With GFN1-xTB (tight binding), we obtain for W [Im-3m] (-1.5% biaxial strain in the (110) plane, other dimensions held) an energy relative to the unstrained cell of 17.42 meV/atom and a mean in-plane stress, positive in tension of -11.59 GPa.

With MACE-MPA-0 (machine-learned potential), we obtain for Cd$_2$SSe [P3m1, no. 156] (biaxially strained by +3% in the (11$\bar{2}$0) plane) (remark: without LO-TO splitting) a highest zone-center phonon frequency of 225 cm-1.

With PBEsol, we obtain for rock-salt KBr [Fm-3m] a static dielectric constant of 5.3. Experiment gives it a static permittivity of 4.88 (300 K).

With PBE, we obtain for AuBS$_2$ [P3m1, no. 156] a volume of 16.4 Å³/atom.

Calculations on LiBiHf$_2$O$_6$ (lithium bismuth hafnium oxide) [C2/m, no. 12] (biaxially strained by +0.8% in the (001) plane) with PBE yield a lattice constant a of 10.74 Å, a lattice constant b of 5.755 Å, a lattice constant c of 5.397 Å, a density of 7.139 g/cm³, a mean distance to the nearest neighbour of 2.036 Å and a shortest distance from Hf to its first shell of neighbours of 1.889 Å.

Calculations on In$_3$PAs$_2$ [P3m1, no. 156] with PBE yield a volume of 28.4 Å³/atom.

Calculations on TaNb$_2$C$_3$ (tantalum niobium carbide) [Immm, no. 71] with MACE-MPA-0 (machine-learned potential) yield a lowest optical phonon at the zone centre (negative if imaginary) of 117.5 cm⁻¹.

Calculations on MgZn$_2$O$_3$ (magnesium zinc oxide) [C2/m, no. 12] (uniaxial [100] strain of -0.8%) with PBEsol yield a calculated smallest direct gap of 1.741 eV. Experiment gives MgZn2O3 (alloy, P63mc) a band gap of 3.99 eV (film, optical transmission).